Within LAK, hcp Ag (#194) is found to have an electronic density of states near the Fermi level (within about 0.4 eV) of 0.267 states/eV per atom.
A neutral Ni vacancy in CaNi2P2 (I4/mmm) (25-atom cell) was studied in GGA-PBEsol, where its electronic density of states near the Fermi level (within about 0.4 eV) equals 0.472 states/eV per atom.
W_Na in NaSn₅ (#113) (1-in-4 replacement) was studied in r²SCAN (remark: doubtful: the k-mesh, or the interpolation on it, may be too coarse), where its a-axis lattice constant equals 6.283 Å and its length of lattice vector c equals 9.014 Å.
The (110) surface of chalcopyrite CdGeP2 (I-42d) (4.0 Å film) was studied in revPBE, where its conduction band minimum below the vacuum level equals 4.12 eV. In experiments on CdGeP2 (chalcopyrite, I-42d), the electron affinity is 3.98 eV.
NbMo(100) surface (#65) (film 8.1 angstroms in thickness) was studied in GGA-PBEsol, where its work function Φ equals 3.57 eV.
wurtzite InN(11-20) surface (#186) (film 9.0 angstroms in thickness) was studied in r²SCAN, where its ionization potential (IP) equals 5.52 eV.
Within GGA-PBEsol, a neutral Te-on-Li antisite in Li3BaGaTe4 (P-43m) (36-atom cell) is found to have an average nearest-neighbor outward relaxation at the defect site of 0.235 Å and a maximum atomic displacement in the host lattice of 0.454 Å.
Within WC, Ti (Cmcm) is found to have an electronic density of states near the Fermi level (within about 0.4 eV) of 1.200 states/eV per atom.
Within PET-MAD-S 1.6 (machine-learned potential), KYCdAs₂ (#36) is found to have a bulk elastic modulus of 47 GPa.
MgCuSn (#216) was studied in GGA-PBE, where its V/N equals 20.3 A^3/atom. Experiment gives it a volume of 20.09 Å³/atom (diffraction).
Within r2SCAN+D3(BJ), fcc La (Fm-3m) is found to have an electronic density of states near the Fermi level (within about 0.2 eV) of 1.636 states/eV per atom and a ⟨v_F⟩ of 4.989 10⁵ m/s.
Within HSE, zincblende SiGe(110) surface (#216) (H-terminated 4.0 Å slab) is found to have a computed energy gap of 2.90 eV. As measured, Si0.5Ge0.5 (alloy, amorphous) has an optical gap of 1.43 eV (film, hydrogenated a-Si,Ge:H, about 50 at.% Ge, magnetron sputtered, Tauc plot).
Within GGA-PBEsol, a neutral Ni-on-Fe antisite in FeNiP (P-62m) (27-atom cell) is found to have an electronic density of states near the Fermi level (within about 0.4 eV) of 0.584 states/eV per atom, a spin polarization P close to the Fermi level of -48.27 %, a total magnetization of the cell of 8.973 μ_B and a maximum atom-resolved spin moment of 1.300 μ_B.
Within LAK, Li₄NH(110) surface (#88) (film 5.1 angstroms in thickness) (remark: doubtful: it includes the strain energy of another functional's geometry) is found to have an E_surf of 0.85 J/m2.
Within GGA-PBE, Ta₂Nb₂CN₃ (#156) is found to have a computed energy gap of 0.00 eV.
A freestanding sheet of W₂Se₃Te (#12) (2-layer) was studied in r2SCAN+D3(BJ), where its ionization potential (IP) equals 5.33 eV.
Zr_Nb in HfTaNbC₃ (#156) (1-in-4 replacement) was studied in GGA-PBEsol, where its substitution energy equals -0.84 eV.
Within rev-vdW-DF2, a freestanding sheet of alpha-MoTe₂ (3-layer) is found to have a conduction band minimum below the vacuum level of 4.16 eV. As measured, MoTe2 (P63/mmc) has an electron affinity of 4.14 eV (film, 5.6 nm, UPS valence edge combined with the Tauc gap).
Within GGA-PBEsol, Ga₃AlAs₃Sb (#25) is found to have a formation energy from the elements of -0.27 eV per atom.
A (001) surface slab of Ag₂In₅ (approx. thickness: 7 Å, orientation: {210} (parent cubic basis), substitution: Au for outermost In) was studied in r²SCAN, where its work function Φ equals 4.17 eV.
Within revPBE, the (11-20) surface of CdZn3S2Se2 (P3m1) (8.0 Å film) is found to have a computed energy gap of 2.03 eV.
Within SevenNet-0+D3(BJ) (machine-learned potential), Va_S⁰ (4-fold site) in a sheet of NiGa₂S₄ (supercell size: 28 atoms, reference: pure elements) is found to have a defect formation enthalpy ΔH_f of 1.00 eV.
Within PBE+D3(BJ), Sc_W (site 1 of 3) in TaW₃S₄Se₄ (#156) (1-in-9 replacement) is found to have an a-axis lattice constant of 3.283 Å, a length of lattice vector c of 24.75 Å, a doped-site bond distance d_avg, averaged over the 6 nearest neighbours of 2.612 Å and a lattice volume change on a per-atom basis of 1.609 %.
Within RPBE, Ni₃Sn(0001) surface (#194) (film 10.5 angstroms in thickness) is found to have a computed energy gap of 0.00 eV. Measurements on bulk Ni3Sn (P63/mmc) find a band gap of 0 eV (metallic, no gap).